Computed values

BaSrZrNbO6 (F-43m), -0.8% biaxial strain in the (110) plane
functional: PET-OMat-S (machine-learned potential)
mean atomic volume: 14.3 Å³/atom

tetragonal FePt2Ni (No. 123)
functional: PBE
mean atomic volume: 13.8 Å³/atom

trigonal Ti3Mo2Cu5 (No. 156)
functional: r2SCAN
mean atomic volume: 14.2 Å³/atom

tetragonal YBiV2O8 (No. 119)
functional: PBE+U
mean atomic volume: 14.3 Å³/atom

monoclinic GePS3 (No. 7)
functional: rVV10
mean atomic volume: 22.9 Å³/atom

zinc-blende BeSe, -1.2% uniaxial strain along [111]
functional: rSCAN
mean atomic volume: 17.0 Å³/atom

tetragonal PNbS4 (No. 82), +1% biaxial strain in the (001) plane
functional: PBEsol
mean atomic volume: 24.8 Å³/atom

ZnO, at 5 GPa
functional: PBEsol
mean atomic volume: 11.4 Å³/atom
experiment: ZnO (P63mc) at ambient pressure: volume = 11.90 Å³/atom (293 K, diffraction)

tetragonal ScInN2 (No. 123)
functional: PET-OMat-S (machine-learned potential)
mean atomic volume: 12.3 Å³/atom

hexagonal TaNbC2 (No. 187), +2.4% biaxial strain in the (11-20) plane
functional: PET-OMat-S (machine-learned potential)
mean atomic volume: 12.0 Å³/atom

Ag2IBr (P4/nmm)
functional: PBE
mean atomic volume: 27.2 Å³/atom

trigonal TiSiC2 (No. 156), -0.5% uniaxial strain along [0001]
functional: PBE
mean atomic volume: 11.9 Å³/atom

monoclinic ZrHf3Si4 (No. 7)
functional: r2SCAN
mean atomic volume: 17.1 Å³/atom

orthorhombic GeSiO4 (No. 69), at 6 GPa
functional: rigid-ion Morse (force field)
mean atomic volume: 18.6 Å³/atom

Ga2SiO5 (Pnnm)
functional: PBE
mean atomic volume: 12.1 Å³/atom

monoclinic CrMnPGe (No. 8), -2% uniaxial strain along [100]
functional: MACE-MPA-0 (machine-learned potential)
remark: doubtful: it relaxed to a cell whose proportions differ from the given one's by over 8%
mean atomic volume: 12.8 Å³/atom